DFT results

Q: What does PET-MAD-S 1.6 (machine-learned potential) give for Sr2Ti2O3Se3 (space group Cmmm, no. 65) (at p = 6 GPa)?
A: The cell volume per atom is 17.4 A^3/atom.

Q: What does PET-OMat-S (machine-learned potential) give for NbMoGe2Si2 (space group F222)?
A: The cell volume per atom is 15.1 A^3/atom.

Task: estimate the PET-OMat-S+D3(BJ) (machine-learned potential) result for Sb4SeTe5 (space group Cm, no. 8) (at p = 4 GPa).
Answer: cell volume per atom 27.3 A^3/atom

Task: estimate the RPBE result for AgCuSn2 (space group Pnnm, no. 58).
Answer: cell volume per atom 22.4 A^3/atom

Q: What does PBE+D3(BJ) give for W3MoS8 (space group P-6m2, no. 187)?
A: The cell volume per atom is 17.4 A^3/atom.

Task: estimate the GGA-PBE result for rutile VO2 (space group P42/mnm).
Answer: cell volume per atom 10.0 A^3/atom
When VO2 (P42/mnm) is measured, the volume is 9.77 Å³/atom (diffraction).

Q: What does PET-OMat-S (machine-learned potential) give for Sn2Mo3Ge5 (space group I-4m2, no. 119)?
A: The cell volume per atom is 24.3 A^3/atom.

Q: What does PET-OMat-S (machine-learned potential) give for HfZrTaN3 (space group P21/m, no. 11)?
A: The cell volume per atom is 11.5 A^3/atom.

Task: estimate the DFT-LDA result for CaMgF4 (space group Cmmm, no. 65).
Answer: cell volume per atom 13.0 A^3/atom

Q: What does PET-OMat-S (machine-learned potential) give for CO2 (space group P63/mmc, no. 194)?
A: The cell volume per atom is 10.6 A^3/atom.
Measurements on CO2 (Pa-3) find a volume of 14.82 Å³/atom (150 K, diffraction).

Task: estimate the MACE-MPA-0 (machine-learned potential) result for Sc2GaAlO6 (space group P-6m2) (+1.2% uniaxial strain along [11-20]).
Answer: cell volume per atom 11.0 A^3/atom

Task: estimate the GGA-PBEsol result for CoNiSi2 (space group Pmm2, no. 25).
Answer: cell volume per atom 11.1 A^3/atom